| crystal | space group | case | experiment | method | remark | net moment [μB/atom] |
|---|---|---|---|---|---|---|
| PtNi5 | P-6m2 | -0.75% (0001) biaxial strain | - | HSE06 | doubtful: the run may have ended in a false, metastable or unconverged electronic or spin state | 0.82 |
| FeAu | P4/nmm | - | - | r2SCAN | - | 1.49 |
| NiCo5 | P2/m | using the NiCu5 cell parameters | - | HISS | doubtful: the cell isn't fully relaxed | 1.67 |
| Fe4CoNi | P2/m | - | - | r2SCAN | - | 2.36 |
| CrSiTe3 | R-3 | +0.8% strain applied along the [1-100] axis | unstrained CrSiTe3 (R-3): saturation moment per atom = 0.56 μB (single crystal, 2 K, vibrating sample magnetometry) | HISS | - | 0.60 |
| Mn4Pd3Pt | P4/mmm | - | - | HISS | not the ground state | 2.39 |
| Ce2O2Se | P-3m1 | - | - | PBEsol | - | 0.40 |
| Sr2ScRuO6 | Fm-3m | using the Ba2ScRuO6 cell parameters | - | WC | - | 0.26 |
| CoPdPt2N | P4/mmm | - | - | PBEsol | - | 0.35 |
| Ni2Co3Pd | P-6m2 | under biaxial strain of -1.5% in the (11-20) plane, other dimensions fixed | - | r2SCAN | - | 1.24 |
| Sr2MnSnO6 | I4/m | -2.4% (001) biaxial strain | - | AK13 | - | 0.30 |
| Mg2MnRuAl2 | Cmmm | - | - | HSE06 | - | 0.60 |
| Sc3FeO | Pm-3m | -1.5% biaxial strain in the (111) plane, other dimensions held | - | r2SCAN+rVV10 | - | 0.23 |
| LaCoNiAs2 | I-4m2 | -2% strain applied along the [001] axis | - | HSE06 | - | 0.42 |
| FeCd2Ag | P4/mmm | +2% (001) biaxial strain | - | HSE06 | - | 0.78 |
| MnSn4 | Fmmm | - | - | LDA+SOC | - | 0.00 |
| Ta2Fe2Ir3Rh | Fmmm | - | - | HSE06 | - | 0.71 |
| CdI2-type VTe2 | - | shear strain of +6.75% between the [1-100] and [11-20] directions | - | r2SCAN | - | 0.43 |
| OsInO4 | P2_1/c | - | - | PBEsol | - | 0.08 |
| Fe3Ag3O4 | R-3m | using the Ag3Au3O4 cell parameters | - | HSE06 | - | 1.10 |
| V3Zn | Pm-3n | on the lattice of V3Au | - | PBEsol | - | 0.35 |
| PtNi3 | R-3m | - | Ni0.75Pt0.25 (alloy): saturation moment per atom = 0.44 μB | HSE12s | doubtful: the cell isn't fully relaxed | 0.83 |
| MnNi5 | Cmmm | - | - | OFR2 | - | 1.08 |
| BaMnWO6 | P312 | +1% uniaxial strain along [11-20] | - | HSEsol | - | 0.33 |
| MnPd2 | Immm | - | - | HSE06 | not the ground state | 1.62 |
| Bi2CrAlO6 | R3 | - | - | r2SCAN+rVV10 | - | 0.30 |
| Ti4Co3Cu | Pmmm | - | - | optB88-vdW | - | 0.18 |
| Mn2C | I4/mcm | - | - | HSE06 | doubtful: it relaxed to a cell whose proportions differ from the given one's by over 8% | 2.27 |
| Hf2CrN3 | Immm | -0.75% (001) biaxial strain | - | r2SCAN+rVV10 | - | 0.43 |
| FePtNi | I4mm | +2.4% biaxial strain in the (110) plane, other dimensions held | - | PBEsol | - | 1.27 |
| Ni4Au | R-3m | at 2 GPa | - | MS1 | - | 0.62 |
| LiBa2TiO6 | Fm-3m | using the LiBa2RuO6 cell parameters | - | r2SCAN+SOC | - | 0.30 |